Simulation summary

According to HSE06, ZnNi$_2$WO$_6$ (R3) has a magnitude of the largest Ni magnetic moment within atomic spheres of 1.70 μB. At the HSE06 level, Ag$_3$MnBr$_2$F$_6$ (C2/m) shows a magnitude of the largest Mn magnetic moment within atomic spheres of 2.54 μB, a magnitude of the largest Ag magnetic moment within atomic spheres of 0.35 μB and a magnitude of the largest Br magnetic moment within atomic spheres of 0.15 μB. At the HSE06 level, Sr$_3$YFe$_2$O$_8$ (Cm) shows a magnitude of the largest Fe magnetic moment within atomic spheres of 3.88 μB and a magnitude of the largest O magnetic moment within atomic spheres of 0.22 μB. At the HSE06 level, NiO (Fm-3m) shows a magnitude of the largest Ni magnetic moment within atomic spheres of 1.68 μB. Experimentally, it has an ordered moment of 2 μB (for Ni, bulk). According to HSE06, CuMnTe$_4$O$_{10}$ (P4$_2$/nbc) has a magnitude of the largest Mn magnetic moment within atomic spheres of 4.34 μB and a magnitude of the largest Cu magnetic moment within atomic spheres of 0.77 μB. At the HSE06 level, tetragonal LiMnO2 (I41/amd) shows a magnitude of the largest Mn magnetic moment within atomic spheres of 3.30 μB. When LiMnO2 (Pmmn) is measured, the ordered moment is 3.69 μB (for Mn, 11 K, neutron powder diffraction). According to HSE06, K$_3$PtO$_2$ (Pnnm) has a magnitude of the largest Pt magnetic moment within atomic spheres of 0.43 μB and a magnitude of the largest O magnetic moment within atomic spheres of 0.20 μB. According to HSE06, V$_3$O$_5$F (Pm) has a magnitude of the largest V magnetic moment within atomic spheres of 1.49 μB. At the HSE06 level, Bi$_5$Al$_2$O$_{12}$ (C2/m) shows a magnitude of the largest O magnetic moment within atomic spheres of 0.11 μB. At the HSE06 level, NaCaTiCl6 (C2/c) shows a magnitude of the largest Ti magnetic moment within atomic spheres of 0.83 μB. According to HSE06, BaNiAtO6 (C2) has a magnitude of the largest Ni magnetic moment within atomic spheres of 0.90 μB. According to HSE06, Ni2MnGeO6 (R3) has a magnitude of the largest Mn magnetic moment within atomic spheres of 2.65 μB, a magnitude of the largest Ni magnetic moment within atomic spheres of 1.69 μB and a magnitude of the largest O magnetic moment within atomic spheres of 0.10 μB. According to HSE06, trigonal Cl6 Cr1 Rb1 Sn1 (#149) has a magnitude of the largest Cr magnetic moment within atomic spheres of 2.75 μB. According to HSE06, Mn$_6$TaO$_{12}$ (R$\bar{3}$) has a magnitude of the largest Mn magnetic moment within atomic spheres of 3.32 μB. At the HSE06 level, SrAg$_2$F$_6$ (P2$_1$/m) shows a magnitude of the largest Ag magnetic moment within atomic spheres of 0.60 μB and a magnitude of the largest F magnetic moment within atomic spheres of 0.13 μB. According to HSE06, Y$_4$IrTeSe$_2$ (P2/m) has a magnitude of the largest Y magnetic moment within atomic spheres of 0.13 μB. At the HSE06 level, Rb$_2$MoCl$_6$ (R$\bar{3}$m) shows a magnitude of the largest Mo magnetic moment within atomic spheres of 1.39 μB. According to HSE06, Ca2NbWO6 (P21/c) has a magnitude of the largest W magnetic moment within atomic spheres of 1.30 μB. According to HSE06, BaAgCuBr5 (C2/c) has a magnitude of the largest Cu magnetic moment within atomic spheres of 0.51 μB. At the HSE06 level, CuVF$_6$ (P$\bar{1}$) shows a magnitude of the largest Cu magnetic moment within atomic spheres of 0.84 μB and a magnitude of the largest V magnetic moment within atomic spheres of 0.76 μB. According to HSE06, Rb$_2$AgBrCl$_3$ (Amm2) has a magnitude of the largest Ag magnetic moment within atomic spheres of 0.36 μB, a magnitude of the largest Br magnetic moment within atomic spheres of 0.15 μB and a magnitude of the largest Cl magnetic moment within atomic spheres of 0.12 μB. According to HSE06, CuAl2O4 (Cm) has a magnitude of the largest Cu magnetic moment within atomic spheres of 0.80 μB and a magnitude of the largest O magnetic moment within atomic spheres of 0.11 μB. At the HSE06 level, Ba$_2$FePdO$_6$ (Fm$\bar{3}$m) shows a magnitude of the largest Fe magnetic moment within atomic spheres of 3.89 μB, a magnitude of the largest Pd magnetic moment within atomic spheres of 0.26 μB and a magnitude of the largest O magnetic moment within atomic spheres of 0.15 μB. At the HSE06 level, CsTl$_2$TiBr$_6$ (C2/m) shows a magnitude of the largest Ti magnetic moment within atomic spheres of 0.86 μB.